Simulation summary

Q: What does DFT (r2SCAN) give for Cd3MgO4 (Cmmm, no. 65)?
A: The theoretical band-gap energy is 0.45 eV.

Task: estimate the PBEsol+D3(BJ) result for NaGaCl3Br (P1, no. 1) (remark: doubtful: it includes the strain energy of another functional's geometry).
Answer: E_f -1.44 eV per atom

Task: estimate the DFT-PBEsol result for Pb3P2Se6 (P-3, no. 147).
Answer: hole eff. mass (directional harmonic avg.) 0.282 m_e

Task: estimate the DFT (r2SCAN) result for Cr4SbP7 (P1) (at 20 GPa).
Answer: electronic DOS in a window of about ±0.4 eV centered on the Fermi energy 0.304 states/eV per atom

Q: What does SevenNet-0 (machine-learned potential) give for Ta3Mo4 (R3m, no. 160)?
A: The volume per atom is 16.8 Å³ per atom.

Q: What does PBEsol+SOC give for Rb2LiNiF6 (Fm-3m, no. 225) (alternating spin-up and spin-down (001) planes)?
A: The magnetization M is 0.00 μB per atom.

Q: What does PET-MAD-S 1.6 (machine-learned potential) give for SrPdCu4 (P-6m2, no. 187) (remark: without LO-TO splitting)?
A: The highest optical phonon frequency at Γ is 232 1/cm.

Q: What does PET-OMat-S (machine-learned potential) give for VFe2Pt2 (C2/m, no. 12) (under uniaxial strain of +2% in the [010] direction)?
A: The E_strained − E_unstrained is 1.485 meV/atom and the uniaxial tensile stress (negative in compression) is 1.841 GPa.

Task: estimate the DFT (r2SCAN) result for TaMnNi5Rh (Pmmm, no. 47) (under uniaxial strain of -1.6% in the [010] direction).
Answer: volume per atom 12.0 Å³ per atom

Measurements on unstrained Fe2AlB2 (orthorhombic Fe2AlB2 type, Cmmm) find an ordered moment of 1 μB (powder, for Fe, magnetometry).
Task: estimate the DFT (LDA) result for Fe2AlB2 (Cmmm, no. 65) ((001)-plane biaxial strain: +2.4%).
Answer: electronic DOS in a window of about ±0.2 eV centered on the Fermi energy 0.768 states/eV per atom, spin polarization near EF -0.68 % and maximum site-projected spin moment 0.740 μ_B

Task: estimate the DFT-PBEsol result for HfZr3P4 (P-3m1) (+3.38% shear strain between [11-20] and [1-100]).
Answer: electronic DOS in a window of about ±0.4 eV centered on the Fermi energy 0.288 states/eV per atom, E_strained − E_unstrained 4.033 meV/atom and τ 2.130 GPa

Q: What does SevenNet-l3i5 (machine-learned potential) give for Sc5P4Sb (R-3m, no. 166) (remark: without LO-TO splitting)?
A: The highest optical phonon frequency at Γ is 301 1/cm.

Q: What does EAM (force field) give for PtNi4Al5 (P4/m, no. 83) ((001)-plane biaxial strain: -1%) (remark: doubtful: it relaxed to a cell whose proportions differ from the given one's by over 8%)?
A: The volume per atom is 13.6 Å³ per atom.

Q: What does MACE-MPA-0 (machine-learned potential) give for Co3Zn (Imm2, no. 44)?
A: The frequency of the lowest Γ-point optical mode (negative values denote imaginary frequencies) is 113.8 1/cm.

As measured, ScF3 (Pm-3m) has a volume of 16.15 Å³/atom (300 K, diffraction).
Task: estimate the MACE-MPA-0 (machine-learned potential) result for cubic scandium trifluoride.
Answer: volume per atom 16.9 Å³ per atom

Task: estimate the WC result for Zr2GeSiO8 (I-4).
Answer: theoretical Eg^dir 4.197 eV